Simulation summary

Crystal	Space group	System	Theory	Remark	Result	experimental value
HgZnSn2Sb4	Ama2	-	r²SCAN	-	lattice constant a 9.079 Å; lattice constant b 9.087 Å; lattice constant c 12.94 Å; density 6.161 g/cm³; mean distance to the nearest neighbour 2.706 Å; mean distance from Hg to its 4 nearest neighbours 2.770 Å	-
triclinic HfZr3S4Se4	P1	antimony replacing sulfur (Sb_S) (site 2 of 4), site fraction 1/8	r2SCAN+D3(BJ)	-	lattice constant a 3.731 Å; lattice constant b 6.403 Å; lattice constant c 12.84 Å; mean distance from the doped site to its 3 nearest neighbours 2.951 Å; change in volume per atom 1.262 %	-
zinc-blende InP	F-43m	selenium replacing indium (Se_In), site fraction 1/16	r²SCAN	-	lattice constant a 5.916 Å; mean distance from the doped site to its 4 nearest neighbours 2.611 Å; change in volume per atom 0.587 %	-
orthorhombic Ti3Ta2NbRu6	Fmm2	vanadium replacing titanium (site 3 of 3), site fraction 1/6	r²SCAN	-	lattice constant a 6.206 Å; lattice constant b 6.208 Å; lattice constant c 18.76 Å; mean distance from the doped site to its 8 nearest neighbours 2.727 Å; change in volume per atom -0.205 %	-
Ta3MoN4	P2/m	-	r²SCAN	-	lattice constant a 4.985 Å; lattice constant b 2.906 Å; lattice constant c 5.826 Å	-
CdI2-type PdTe2	-	-	r²SCAN	doubtful: the k-mesh, or the interpolation on it, may be too coarse	lattice constant a 4.077 Å; lattice constant c 5.204 Å	a = 4.036, c = 5.13 Å (CdI2 type, polycrystal)
rhombohedral AgGaTe2	R3m	sulfur replacing tellurium (S_Te) (next to 1 Ag and 3 Ga), site fraction 1/14	r²SCAN	-	lattice constant a 4.437 Å; lattice constant c 21.54 Å; mean distance from the doped site to its 4 nearest neighbours 2.523 Å; change in volume per atom -2.285 %	-
cubic W3Mo	Fm-3m	-	r²SCAN	-	lattice constant a 6.328 Å	-
AgGa2S3I	Cm	P substituting for S (next to 2 Ag and 2 Ga), 1 in 15	HSE06	-	lattice constant a 12.98 Å; lattice constant b 3.737 Å; lattice constant c 7.344 Å; mean distance from the doped site to its 4 nearest neighbours 2.390 Å; change in volume per atom 0.149 %	-
orthorhombic ScCoH3	Cmcm	-	PBEsol	-	lattice constant a 3.440 Å; lattice constant b 10.31 Å; lattice constant c 4.223 Å	-
MnSn2	I4/mcm	Y substituting for Sn, 1 in 16	r²SCAN	-	lattice constant a 6.785 Å; lattice constant c 5.677 Å; mean distance from the doped site to its 15 nearest neighbours 3.315 Å; change in volume per atom 1.466 %	-
MnCo2Ge	Fm-3m	Mg substituting for Mn, 1 in 8	r²SCAN	-	lattice constant a 5.694 Å; mean distance from the doped site to its 8 nearest neighbours 2.509 Å; change in volume per atom 0.464 %	-
trigonal YScCSe	P-3m1	arsenic replacing carbon (As_C) (next to 6 Sc), site fraction 1/8	r²SCAN	-	lattice constant a 3.693 Å; lattice constant c 12.81 Å; mean distance from the doped site to its 6 nearest neighbours 2.626 Å; change in volume per atom 2.961 %	-
tetragonal Mg3NbIr4	P4/mmm	tin replacing magnesium (Sn_Mg) (site 3 of 3), site fraction 1/12	r²SCAN	-	lattice constant a 4.401 Å; lattice constant c 6.263 Å; mean distance from the doped site to its 8 nearest neighbours 2.728 Å; change in volume per atom 0.964 %	-
orthorhombic Y3NbO7	C222_1	-	r²SCAN	-	lattice constant a 7.516 Å; lattice constant b 10.49 Å; lattice constant c 7.428 Å	-
orthorhombic InGa3Sb4	Pmm2	-	r²SCAN	-	lattice constant a 4.404 Å; lattice constant b 8.824 Å; lattice constant c 6.245 Å	-
monoclinic In4N3P	Pm	selenium replacing phosphorus (Se_P), site fraction 1/4	r²SCAN	-	lattice constant a 6.052 Å; lattice constant b 3.685 Å; lattice constant c 6.461 Å; mean distance from the doped site to its 4 nearest neighbours 2.609 Å; change in volume per atom 1.222 %	-
β-Ti3Au	Pm-3n	Ni substituting for Ti, 1 in 24	r²SCAN	-	lattice constant a 5.065 Å; mean distance from the doped site to its 14 nearest neighbours 2.916 Å; change in volume per atom -1.100 %	-
ZrCuGa	Pnma	-	r²SCAN	-	lattice constant a 6.527 Å; lattice constant b 4.152 Å; lattice constant c 7.241 Å; density 7.599 g/cm³; mean distance to the nearest neighbour 2.559 Å; shortest distance between two atoms 2.422 Å	-
Ge2Si	Cm	Ga substituting for Si (site 2 of 4), 4.17% Ga	r²SCAN	-	lattice constant a 20.46 Å; lattice constant b 3.936 Å; lattice constant c 6.504 Å; mean distance from the doped site to its 4 nearest neighbours 2.412 Å; change in volume per atom 0.166 %	-
SnPtSe4	P-3m1	-	rVV10	-	lattice constant a 3.878 Å; lattice constant c 22.30 Å	-
cubic KVCl6	F-43m	-	r²SCAN	-	lattice constant a 9.697 Å	-
MgTiSiO5	P1	-	PBEsol	-	lattice constant a 5.156 Å; lattice constant b 5.391 Å; lattice constant c 6.961 Å	-
rhombohedral Sr3Al2Hf3O12	R3	-	r²SCAN	-	lattice constant a 9.169 Å; lattice constant c 10.86 Å	-
BaLa2PdO5	P4/mbm	-	HSE06	-	lattice constant a 6.869 Å; lattice constant c 5.923 Å	-
tetragonal La2Cu2O5	P4_2/m	-	r²SCAN	-	lattice constant a 6.632 Å; lattice constant c 5.556 Å	-
orthorhombic InGa3PSb3	Amm2	-	r²SCAN	-	lattice constant a 4.302 Å; lattice constant b 8.565 Å; lattice constant c 12.15 Å	-
α-TiAu	-	-	r²SCAN	-	lattice constant a 3.326 Å; lattice constant c 6.087 Å	a = 3.335, c = 6.028 Å
orthorhombic AuSnBi2	Pmmn	-	r²SCAN	-	lattice constant a 4.002 Å; lattice constant b 4.003 Å; lattice constant c 14.57 Å; density 10.44 g/cm³; mean distance to the nearest neighbour 2.895 Å; shortest distance between two atoms 2.779 Å	-
rhombohedral Y8GaSb3Te4	R-3m	lead replacing antimony (Pb_Sb), site fraction 1/6	r²SCAN	-	lattice constant a 8.733 Å; lattice constant c 21.47 Å; mean distance from the doped site to its 6 nearest neighbours 3.040 Å; change in volume per atom 0.450 %	-
orthorhombic UAu2Al2	Cmme	lanthanum replacing uranium (La_U), site fraction 1/6	PBEsol	not the ground state	lattice constant a 6.043 Å; lattice constant b 6.138 Å; lattice constant c 10.40 Å; mean distance from the doped site to its 16 nearest neighbours 3.351 Å; change in volume per atom 1.089 %	-
monoclinic FeRhCo2N	P2/m	-	r²SCAN	-	lattice constant a 3.744 Å; lattice constant b 3.741 Å; lattice constant c 3.879 Å	-